HSEsol run on chalcopyrite AgAlTe₂, +1.5% biaxial strain in the (100) plane finished: calculated direct gap Eg,dir = 1.929 eV [measured: unstrained AgAlTe2 (I-42d): band gap = 2.3 eV]